CO2 (Pa-3): theory against experiment

### Transverse speed of sound
| source | value | notes |
|---|---|---|
| r2SCAN+rVV10 | 1.85 km/s | calculated |
| experiment | 1.65 km/s | 80 K, sound velocity measurement by Yamashita and Kato |

### Lattice constant a
| source | value | notes |
|---|---|---|
| HSE06+D3 | 5.677 Å | calculated |
| r2SCAN+rVV10 | 5.403 Å | calculated |
| experiment | 5.63 Å | C2 type |
| experiment | 5.641 Å | cubic |
| experiment | 5.56 Å | cubic, molecular centres on fcc lattice |
| experiment | 5.575 Å | cubic, CO2 type, 83 K |

### Bulk modulus
| source | value | notes |
|---|---|---|
| optB88-vdW | 13.2 GPa | calculated |
| vdW-DF-cx | 11.27 GPa | calculated |
| BEEF-vdW | 9.74 GPa | calculated |
| PET-OMat-S+D3(BJ) (machine-learned potential) | 6.59 GPa | calculated |
| r2SCAN+D3(BJ) | 13.1 GPa | calculated |
| DFT-LDA | 19.24 GPa | calculated |
| rev-vdW-DF2 | 9.78 GPa | calculated |
| r2SCAN+rVV10 | 13 GPa | calculated |
| rVV10 | 11.19 GPa | calculated |
| r2SCAN meta-GGA | 8 GPa | calculated |
| experiment | 6.35 GPa | 150 K, adiabatic |
| experiment | 6.1 GPa | I |

### Debye temperature
| source | value | notes |
|---|---|---|
| r2SCAN+rVV10 | 258 K | calculated |
| experiment | 151.8 K | calorimetric, low-temperature limit |
| experiment | 140 K | solid, calorimetric, from low-temperature heat capacity |

### Density
| source | value | notes |
|---|---|---|
| r2SCAN+rVV10 | 1.81 g/cm³ | calculated |
| r2SCAN meta-GGA | 1.68 g/cm³ | calculated |
| r2SCAN+D4 | 1.75 g/cm³ | calculated |
| HSE06+D3 | 1.597 g/cm³ | calculated |
| rev-vdW-DF2 | 1.66 g/cm³ | calculated |
| DFT (PBEsol) | 1.5 g/cm³ | calculated |
| experiment | 1.56 g/cm³ | solid, solid |
| experiment | 1.54 g/cm³ | solid, 194.7 K, initial density of shock-experiment sample |
| experiment | 1.563 g/cm³ | dry ice |

### Volume
| source | value | notes |
|---|---|---|
| BEEF-vdW | 16.09 Å³/atom | calculated |
| rVV10 | 13.91 Å³/atom | calculated |
| SCAN+rVV10 | 12.89 Å³/atom | calculated |
| vdW-DF-cx | 13.98 Å³/atom | calculated |
| DFT-LDA | 12.23 Å³/atom | calculated |
| MACE-MPA-0+D3(BJ) (machine-learned potential) | 17.34 Å³/atom | calculated |
| r2SCAN+D3(BJ)-ATM | 13.92 Å³/atom | calculated |
| optB88-vdW | 13.19 Å³/atom | calculated |
| SevenNet-l3i5+D3(BJ) (machine-learned potential) | 14.21 Å³/atom | calculated |
| r2SCAN meta-GGA | 14.46 Å³/atom | calculated |
| DFT (PBEsol) | 16.29 Å³/atom | calculated |
| rev-vdW-DF2 | 14.18 Å³/atom | calculated |
| PET-OMat-S+D3(BJ) (machine-learned potential) | 15.3 Å³/atom | calculated |
| HSE06+D3 | 15.25 Å³/atom | calculated |
| experiment | 14.82 Å³/atom | 150 K, diffraction |